antifluorite K2ReCl6 | r2SCAN (remark: not the ground state) | largest spin moment on one atom: 2.487 μB; vs experimental value: ordered moment = 2.6 μB (for Re, neutron diffraction)
trigonal La3TiAl2O9 (P-3m1), at 6 GPa | PBEsol | volume: 10.9 Å³/atom
orthorhombic KAg3ZrSe2S2 (Cmm2), (001) in-plane biaxial strain of +2% | AM05 | mean electron mass: 0.31 m_e
B2 NiAl (Pm-3m) | r2SCAN-L | density of states within about 0.2 eV of the Fermi level: 0.418 states/eV per atom | mean Fermi velocity: 7.261 10⁵ m/s
tetragonal Ni4Zn5 (I4/mmm) | PET-OMat-S (machine-learned potential) | lowest optical phonon at the zone centre (negative if imaginary): 117.0 cm⁻¹
rhombohedral SnTe2 (R-3m) | rev-vdW-DF2 | volume: 31.5 Å³/atom
wurtzite HgSe | AM05 | elastic constant C44: 9.70 GPa | Poisson's ratio (Hill average): 0.397 | longitudinal speed of sound in a polycrystal: 2.927 km/s | transverse speed of sound in a polycrystal: 1.212 km/s | elastic Debye temperature: 131.8 K; vs experimental value: HgSe (F-43m): Poisson's ratio = 0.361 (isotropic average of measured elastic constants); HgSe (sphalerite, F-43m): Debye temperature = 153 K (0 K)
orthorhombic TiMoGe (Pnma) | r2SCAN | longest distance from Ge to its first shell of neighbours: 2.825 Å
Ga2AlPSe3 (Cm) | M06-2X | calculated band gap: 4.16 eV
rhombohedral BiMnO3 (R3m) | PBEsol+DMFT | calculated band gap: 0.00 eV; vs experimental value: BiMnO3 (monoclinic distorted perovskite, C2/c): band gap = 0.9 eV (powder, soft X-ray emission and absorption)
monoclinic CuBSSe (Cc) | HSE06 | energy of formation: -0.34 eV/atom
orthorhombic Fe2Co3PdNi2 (Cmmm) | PET-OMat-S (machine-learned potential) | bulk modulus: 182 GPa